Compound & Symmetry & measured & Method & Remark & Result \\
\hline
NdTe₂ & No. 129 & a = 4.377, c = 9.06 Å (Cu2Sb type) & optB86b-vdW & - & lattice constant a 4.475 Å; unit-cell edge length c 9.120 Å \\
jacobsite (MnFe₂O₄) & - & a = 8.5 Å (spinel, 293 K) & HSE06+D3 & D3 may have made this false & lattice constant a 8.456 Å \\
rock-salt ZrN & No. 225 & a = 4.577 Å (fcc) & BEEF-vdW & - & lattice constant a 4.603 Å \\
Nb3Ir & Pm-3n & a = 5.135 Å (experimental value quoted from ICSD 640833) & HSE06+D3 & - & lattice constant a 5.061 Å \\
hexagonal TbInO₃ & No. 185 & a = 6.319, c = 12.295 Å (hexagonal YMnO3 type) & DFT (r2SCAN) & - & lattice constant a 6.312 Å; unit-cell edge length c 12.279 Å \\
wakefieldite-(Nd) (NdVO₄) & - & a = 7.331, c = 6.436 Å (zircon, powder XRD Rietveld) & DFT-PBE & - & lattice constant a 7.419 Å; unit-cell edge length c 6.459 Å \\
BN & No. 216 & a = 3.61 Å (zincblende, 300 K) & B3LYP & - & lattice constant a 3.617 Å \\
YFe₃ & No. 166 & a = 5.133, c = 24.6 Å (PuNi3 type) & BEEF-vdW & - & lattice constant a 5.165 Å; unit-cell edge length c 24.488 Å \\
Er & No. 194 & a = 3.559, c = 5.587 Å (hcp) & revTPSS & - & lattice constant a 3.531 Å; unit-cell edge length c 5.484 Å \\
Li₂SO₄·H₂O & No. 4 & a = 5.448, b = 4.834, c = 8.141 Å (single crystal, 90 K, single-crystal X-ray diffraction, on the paper's own axes) & r2SCANh & - & lattice constant a 5.445 Å; cell length b 4.810 Å; unit-cell edge length c 8.118 Å; β 107.09 deg \\
rock-salt CrN & No. 225 & a = 4.15 Å (cubic rock salt, 300 K) & r2SCAN+rVV10 & - & lattice constant a 4.132 Å \\
Zn₂Mo₃O₈ & No. 186 & a = 5.776 Å (synchrotron powder diffraction) & hybrid DFT (HSE06) & - & lattice constant a 5.741 Å; unit-cell edge length c 9.973 Å \\
DyAs & No. 225 & a = 5.79 Å (NaCl type, 298 K) & rVV10 & - & lattice constant a 5.854 Å \\
LaPO₄ & No. 14 & a = 6.839, b = 7.075, c = 6.508 Å (monazite, P21/n setting, powder XRD, on the paper's own axes) & SCAN & - & lattice constant a 6.491 Å; cell length b 7.082 Å; unit-cell edge length c 8.281 Å; β 126.39 deg \\
TlAgTe₂ & No. 119 & a = 3.92, c = 15.22 Å (298 K) & rVV10 & - & lattice constant a 3.601 Å; unit-cell edge length c 19.085 Å \\
AgBiP₂Se₆ & No. 148 & a = 6.652, c = 39.615 Å (293 K, diffraction) & SCAN & - & lattice constant a 6.692 Å; unit-cell edge length c 41.218 Å \\
Sr2Bi2O5 & Pnma & a = 14.307 Å (powder XRD, on the paper's own axes) & DFT (r2SCAN) & - & lattice constant a 14.399 Å; cell length b 6.181 Å; unit-cell edge length c 7.663 Å \\
zircon-type TmPO₄ & - & a = 6.83, c = 5.98 Å (xenotime, single crystal, single-crystal X-ray diffraction) & B3LYP & - & lattice constant a 6.866 Å; unit-cell edge length c 5.993 Å \\
Heusler Ru2MnGa & Fm-3m & a = 5.992 Å (L21, 298 K) & DFT-PBEsol & - & lattice constant a 5.912 Å \\
iron pyrite (FeS₂) & - & a = 5.418 Å (pyrite) & r2SCANh & - & lattice constant a 5.415 Å \\
A15 Cr₃Ga & - & a = 4.652 Å (diffraction) & LAK & - & lattice constant a 4.941 Å \\
Ce₁₅B₈N₂₅ & No. 167 & a = 14.5, c = 21.155 Å (diffraction) & hybrid DFT (HSE06) & - & lattice constant a 14.204 Å; unit-cell edge length c 20.969 Å \\
La₂O₂Te & No. 139 & a = 4.123, c = 13.096 Å (diffraction) & HSEsol & - & lattice constant a 4.083 Å; unit-cell edge length c 12.985 Å \\
LuNi2B2C & I4/mmm & a = 3.464, c = 10.631 Å (diffraction) & r2SCANh & - & lattice constant a 3.446 Å; unit-cell edge length c 10.452 Å \\